DFT results

1. InGaN2 (P3m1), +1% biaxial strain in the (10-10) plane: PET-OMat-S (machine-learned potential) strain-induced change in total energy 2.402 meV/atom, average in-plane stress (tensile positive) 2.743 GPa
2. W2Se3Te, ultrathin sheet: DFT (PBEsol) (remark: doubtful) ionization energy 4.8 eV
3. La2MoN2O2 (P-6m2, #187), at 1.5 GPa: DFT (PBEsol) magnetization M 0.1 μB per atom
4. GeSi2O6 (C2, #5), -0.8% uniaxial strain along [001]: DFT (PBEsol) strain-induced change in total energy 0.288 meV/atom, uniaxial stress (tension positive) -0.736 GPa
5. antifluorite Li2Se (Fm-3m), +1% biaxial strain in the (110) plane: DFT (PBE) (remark: without LO-TO splitting) maximum zone-center phonon frequency (no LO-TO splitting) 335 1/cm
6. NbSi3C4 (P3m1, #156): PET-MAD-S 1.6 (machine-learned potential) (remark: without LO-TO splitting) maximum zone-center phonon frequency (no LO-TO splitting) 847 1/cm
7. GeSi3O8 (C2, #5), +2.4% biaxial strain in the (001) plane: SCAN V/N 15 Å³/atom
8. vacancy-ordered double perovskite cesium tellurium chloride: HSE06 hybrid DFT computed electronic band gap 3.4 eV; vs experimental value: optical gap 3.15 eV (powder, 300 K, UV-vis absorption)
9. Ga2AlAs3 (Imm2, #44): PBE+D3 V/N 23 Å³/atom
10. In2GaSe3, ultrathin sheet, -0.5% uniaxial strain along a shortest lattice vector: WC electron affinity 4.0 eV
11. Zn4S3O (P3m1, #156), -1% biaxial strain in the (0001) plane: HSE06 hybrid DFT (remark: doubtful: it includes the strain energy of another functional's geometry) strain-induced change in total energy 6.207 meV/atom
12. Mn2Fe3 (Fmmm, #69), -1.2% uniaxial strain along [010]: PET-OMat-S (machine-learned potential) V/N 11 Å³/atom